compound	space group	case	measured	method	remark	result
AgVOSe	Pmm2	N-on-O substitution, 25% N substitution	-	r2SCAN	-	lattice constant a 3.480 Å; lattice constant b 3.806 Å; lattice constant c 5.563 Å; mean distance from the doped site to its 2 nearest neighbours 1.843 Å; change in volume per atom -0.843 %
PtNiSi2	P4mm	neutral Ni vacancy, supercell size: 32 atoms	-	LDA	-	density of states within about 0.4 eV of the Fermi level 0.282 states/eV per atom
Fe2TeO6	P42/mnm	-	ordered moment = 4.19 μB (powder, for Fe, 4.2 K, neutron diffraction)	PBEsol	-	density of states within about 0.4 eV of the Fermi level 0.469 states/eV per atom; spin polarisation near the Fermi level -49.52 %; largest spin moment on one atom 1.054 μB
ordered In0.2Ga0.8Sb	Cm	-	-	PBEsol	-	lattice constant a 14.53 Å; lattice constant b 4.373 Å; lattice constant c 10.74 Å
MgSiN2	P3m1	(11-20) surface, 4.6 Å film	-	PBEsol	-	electron affinity 3.63 eV
CsGeBr2Cl	Cm	(010)-oriented surface, film 16.0 angstroms in thickness	-	HSE06@PBE	-	computed band gap 3.05 eV
Y2ScGaN4	Cm	(010)-oriented surface, film 8.1 angstroms in thickness	-	PW91	-	electron affinity 2.50 eV
NbVN2	P-6	neutral antisite Nb on the vanadium sublattice (site 2 of 3), supercell size: 36 atoms	-	r2SCAN+D3(BJ)-ATM	-	density of states within about 0.4 eV of the Fermi level 0.138 states/eV per atom
double perovskite Ba2NaOsO6	-	neutral O vacancy, supercell size: 30 atoms	-	PBE	-	largest spin moment on one atom 0.642 μB
Li2CuS2	P-4m2	-1.5% biaxial strain in the (001) plane, indexed on the ordered cell	-	PBE	-	lattice constant a 3.753 Å; lattice constant c 5.981 Å
Te	Pm-3m	(111)-oriented surface, film 10.9 angstroms in thickness	-	PBEsol	-	surface energy 0.35 J/m²
WMoSTe3	Pmc21	-	-	LDA	-	computed smallest direct gap 0.805 eV
Ag4In2SnSb	Pmm2	neutral antisite Ag on the Sn sublattice, supercell size: 32 atoms	-	PBE	-	mean outward shift of the defect site's first shell of neighbours -0.189 Å; largest shift of a host atom 0.905 Å
Zn2STe	R3m	(11-20) surface, 8.1 Å film	-	revPBE	-	ionization potential 5.39 eV
W2CSi	P-6m2	(11-20)-oriented surface, film 10.4 angstroms in thickness	-	PBEsol	-	mean distance to the nearest neighbour 2.216 Å; distance between the film's outermost nuclei 9.141 Å; shortest distance between two atoms 1.993 Å
NbWS4	Pmma	atomically thin sheet, 1L nanosheet	-	PBE	doubtful: it includes the strain energy of another functional's geometry	formation energy -0.93 eV per atom
dhcp Al	P63/mmc	-	-	PBEsol	doubtful	density of states within about 0.4 eV of the Fermi level 0.445 states/eV per atom
Cd4SSeTe2	Cm	(010)-oriented surface, film 8.8 angstroms in thickness	-	PBEsol	-	mean distance to the nearest neighbour 2.593 Å; distance between the film's outermost nuclei 7.529 Å; shortest distance between two atoms 2.470 Å
TiMoCu2	Pmn21	(100)-oriented surface, film 6.6 angstroms in thickness	-	PBEsol	doubtful: it includes the strain energy of another functional's geometry	surface energy 2.22 J/m²
ordered Cd0.5Zn0.5O	P3m1	Ga-on-Cd substitution (site 1 of 3), 1 of 9 replaced	-	PBE	-	lattice constant a 3.440 Å; lattice constant c 16.82 Å; mean distance from the doped site to its 4 nearest neighbours 1.892 Å; change in volume per atom -1.855 %
TiMo3Se3Te5	P3m1	As substituting for Se (site 3 of 3), 1 in 9	-	LDA	-	substitution energy 1.17 eV
CaGeSi	R3m	(11-20)-oriented surface, film 9.8 angstroms in thickness	-	PBE+D3(BJ)	doubtful: the gap is so narrow that the bands may be crossed or inverted	computed band gap 0.13 eV
Pt3Pd3GeSi2	P31m	-	-	PBE	-	density of states within about 0.4 eV of the Fermi level 0.213 states/eV per atom
CaBr2	-	thin (001)-oriented layer, ~11 Å thick, outermost Ca replaced by Sr	-	PBE	-	ionization potential 6.01 eV
Hf2Se3S	Cm	sheet, 2 layers	-	PBE0@PBE	-	ionization potential 6.38 eV
zinc-blende AlAs	F-43m	Se substituting for As, 1 in 16	-	PBE+D3	doubtful	net spin moment of the cell 0.124 μB; largest spin moment on one atom 0.013 μB
CdZn3SSe3	R3m	neutral S vacancy, supercell size: 32 atoms	-	HSE06@PBE	-	computed widest gap near the Fermi level 2.487 eV; computed gap between filled and empty levels 2.487 eV
Ta3Ge5Si	C2	neutral Ta vacancy (next to 9 Ge and 1 Si), 27-atom cell, from the pure elements	-	PET-OMat-S (machine-learned potential)	-	formation energy 2.44 eV
NbWMo	-	thin (010)-oriented layer, film thickness ~9 Å, plane indexed on the ordered lattice, Co replacing the outermost Mo atoms	-	revPBE	-	work function 3.85 eV
ordered AlAs0.5Sb0.5	P3m1	-	-	PBEsol	-	computed smallest direct gap 0.330 eV
6H-CdI2	P3m1	atomically thin sheet, 2 layers thick	-	HSE06	-	electron affinity 3.62 eV
Ca2PtZn	Amm2	-	-	PET-OMat-S (machine-learned potential)	-	volume 24.8 Å³ per atom